Calculations on Re_Hf in hexagonal hafnium diboride (1 in 8) with SCAN yield a density of states within about 0.4 eV of the Fermi energy of 0.181 states/eV per atom.
Calculations on a tetragonal SrPdSi3(100) slab [I4mm] (4.3 Å film) with r²SCAN yield a mean NN distance of 2.585 Å, a slab thickness between the outermost nuclei of 2.528 Å and a minimum distance between any two atoms of 2.405 Å.
With SOGGA, we obtain for the (001) surface of Pd8CuGe2 [Immm] (11.5 Å film) an E_vac − EF of 4.97 eV.
Calculations on an isolated sheet of rhombohedral CaMgSbI [R-3m] (2 layers) with PBEsol+D3 yield a CBM depth below vacuum of 3.50 eV.
Calculations on a Sm-type lithium(0001) slab (22.3 Å film) with PBEsol yield a density of states within about 0.2 eV of the Fermi energy of 0.509 states/eV per atom.
With MS-B86bl, we obtain for As_Si (site 1 of 2) in monoclinic Mo4Co4GeSi3 [C2] (1 in 9) a density of states within about 0.4 eV of the Fermi energy of 0.644 states/eV per atom.
Calculations on the (100) surface of monoclinic zirconium disulfide (ZrS2) [P2_1/m] (9.6 Å film) with EV93 yield an E_vac − E_VBM of 5.70 eV. In experiments on ZrS2 (P-3m1), the ionisation energy is 6.9 eV (single crystal, (001) face, photoemission threshold).
With HISS+SOC, we obtain for the (001) surface of Ca2LaSbO6 [P21/c] (8.2 Å film) (remark: doubtful: the cells may differ in a second way, such as a distortion that only some of them made, so their differences needn't come from the stated change) a calculated minimum direct band gap of 5.272 eV.
Calculations on monoclinic SrMg5Te6 [C2/m] with TASK yield a calculated bandgap energy of 2.78 eV.
Calculations on monoclinic PdAu2Al6 [C2/m] with optB88-vdW yield a density of states within about 0.4 eV of the Fermi energy of 0.330 states/eV per atom.
With r²SCAN, we obtain for Rh substituting for Zr in AlB2-type ZrB2 [P6/mmm] (1 in 8) a lattice constant a of 3.150 Å, a lattice constant c of 3.531 Å, a mean dopant-site bond length (CN = 12) of 2.537 Å and a volume change per atom of -1.621 %.
With r²SCAN, we obtain for Zr_Ta in orthorhombic TaPt2Pd [Pmmn] (1 in 8) a density of states within about 0.4 eV of the Fermi energy of 0.435 states/eV per atom.